[PBEsol] LaOPZn [No. 166]: a = 3.997 Å, unit cell dimension c = 31.11 Å
[PBEsol] AgCa2Ge3Zn4 [No. 115], V_Ca^{0}, 30 atoms per supercell, pure elements as reference: defect formation enthalpy ΔHf = 3.0 eV
[PBEsol] TaNbWMo [F-43m]: bulk modulus B = 250 GPa
[r2SCAN] In6Ga4AsP5Sb4 [C2]: average nearest-neighbor distance around As (CN = 4) = 2.634 Å, average nearest-neighbor distance around P (CN = 4) = 2.530 Å
[optB88-vdW] BaMnAl3 [Pm-3m]: mean atomic volume = 22 A^3/atom
[WC] Al2FeLaO6 [No. 146] (remark: not the ground state): maximum atom-resolved spin moment = 3.955 Bohr magnetons
[EAM (force field)] Al2CoCu [No. 225]: lowest optical phonon frequency at Γ (imaginary shown as negative) = 161.1 1/cm
[r2SCAN] gamma′-AlPt3, Pd_Pt, 1-in-24 replacement: electronic density of states near the Fermi level (within about 0.4 eV) = 0.597 states/eV per atom
[r²SCAN+rVV10] LiH2OCl [Pmma], P substituting for O, 1 in 8: substitutional energy = 5.7 eV
[r2SCAN] Ga2Mg3Rh [No. 71]: mean atomic volume = 18 A^3/atom
[r²SCAN+SOC] Ca2IrO4 [No. 65]: electronic density of states near the Fermi level (within about 0.4 eV) = 0.380 states/eV per atom
[PET-MAD-S 1.6 (machine-learned potential)] Al27Ir8Ta [No. 8], near pair: energy of the pair relative to the two isolated defects = -0.652 eV
[HSE06] (11-20) CGaTi6 surface [No. 148], 3.9 Å thick layer: calculated bandgap energy = 0.0 eV
[PET-OMat-S (machine-learned potential)] As2Fe2NbZr [No. 31]: mean atomic volume = 15 A^3/atom
[HSE12s] Ca2GaPt4Si3 [No. 115], H_i^{0}, cell size N_atoms = 40: electronic density of states near the Fermi level (within about 0.4 eV) = 0.388 states/eV per atom
[r²SCAN+SOC] Ag2LaSi2 [No. 139], Ga_Si, 1-in-10 replacement: electronic density of states near the Fermi level (within about 0.4 eV) = 0.274 states/eV per atom
[HSE06] As3Ga3Ti10 [No. 189]: electronic density of states near the Fermi level (within about 0.4 eV) = 0.440 states/eV per atom
[SCAN+rVV10] SrHfO3 [Pnma], K substituting for Sr, 1 in 8 (remark: doubtful: it includes the strain energy of another functional's geometry): substitutional energy = 4.9 eV
[GAM] F6MnTi [No. 148], V_Ti^{0}, 32 atoms per supercell, pure elements as reference (remark: doubtful: it includes the strain energy of another functional's geometry): defect formation enthalpy ΔHf = 13.3 eV
[r2SCAN] C8Si5Ti3 [No. 156], P_Si (site 1 of 5), doped with 20% phosphorus: calculated ε(lowest unoccupied) − ε(highest occupied) = 0.000 eV
[r2SCAN] (0001) Cu3Mg3Y surface [No. 176], 4.4 Å thick layer: vacuum work function = 4.0 eV
[PBEsol] (110) Nb5W4 surface [No. 139], 13.7 Å thick layer: vacuum work function = 4.7 eV
[r2SCAN] NbCuIn2 [P4/mmm], neutral Cu-on-In antisite, 32-atom cell: average outward movement of the atoms coordinating the defect site = -0.081 Å, largest displacement of a host atom = 0.136 Å
[r²SCAN+rVV10] CrGaPd14 [No. 123], V_Pd^{0} (site 2 of 5), 32 atoms per supercell, pure elements as reference: defect formation enthalpy ΔHf = 1.5 eV
[PBEsol] BRh2, slab model of the (001) surface, around 8 angstroms thick, outermost rhodium swapped out for ruthenium: electronic density of states near the Fermi level (within about 0.2 eV) = 1.159 states/eV per atom
[r2SCAN] (110) MnRuSnTi surface [No. 216], 6.5 Å thick layer (remark: doubtful: it includes the strain energy of another functional's geometry): surface energy σ = 1.2 J m-2
[PBEsol] FeNb2NiSn2 [No. 122]: elastic Debye temperature θD = 391.8 K
[PBEsol] Ni2SiO4 [Fd-3m]: maximum atom-resolved spin moment = 1.577 Bohr magnetons [experimental value: Ni2SiO4 (Pnma): ordered moment = 2.08 μB (for Ni, 2 K, neutron powder diffraction)]
[LDA] AlC2V3 [No. 194], H_i^{0}, cell size N_atoms = 48: electronic density of states near the Fermi level (within about 0.4 eV) = 0.528 states/eV per atom
[LDA] Zr2CuSi4 [Cmcm], (001) surface, 9.2 Å film: electronic density of states near the Fermi level (within about 0.2 eV) = 0.474 states/eV per atom
[LDA] cubic Hf3N4, Cr_Hf, 1-in-12 replacement: total magnetic moment per cell = 1.999 Bohr magnetons, maximum atom-resolved spin moment = 1.831 Bohr magnetons
[PBEsol] MgZnHg4Se6 [Cm]: formation energy per atom = -0.4 eV per atom